Simulation summary

| Formula | Symmetry | experiment | Theory | Result |
|---|---|---|---|---|
| TaTlF6 | R-3m, #166 | - | SevenNet-l3i5 (machine-learned potential) | G_VRH 4.85 GPa; polycrystalline Young's modulus (Hill) 13.19 GPa; elastic stiffness coefficient c11 31.41 GPa; elastic stiffness coefficient c12 18.10 GPa; elastic stiffness coefficient c13 10.08 GPa; elastic stiffness coefficient c33 15.80 GPa |
| CaF2 | Fm-3m | shear modulus = 41.8 GPa (fluorite, isotropic polycrystalline average), Young's modulus = 114 GPa (single crystal), C11 = 165 GPa (fluorite, single crystal, 298 K), C12 = 46 GPa (293 K), C44 = 33.8 GPa (298 K, ultrasonic pulse superposition), Poisson's ratio = 0.28 (fluorite) | PBEsol | G_VRH 42.12 GPa; polycrystalline Young's modulus (Hill) 108.9 GPa; elastic stiffness coefficient c11 166.5 GPa; elastic stiffness coefficient c12 48.23 GPa; elastic stiffness coefficient c44 33.47 GPa; Voigt-Reuss-Hill Poisson ratio ν_VRH 0.293 |
| Zn2MgSr | R3m, #160 | - | SevenNet-l3i5 (machine-learned potential) | G_VRH 13.71 GPa; polycrystalline Young's modulus (Hill) 35.76 GPa; elastic stiffness coefficient c11 67.92 GPa; elastic stiffness coefficient c12 31.26 GPa; elastic stiffness coefficient c13 18.00 GPa; elastic stiffness coefficient c33 31.27 GPa |
| AgNaS | P4/nmm, #129 | - | PBEsol | G_VRH 22.47 GPa; polycrystalline Young's modulus (Hill) 58.35 GPa; elastic stiffness coefficient c11 82.85 GPa; elastic stiffness coefficient c12 24.73 GPa; elastic stiffness coefficient c13 34.81 GPa |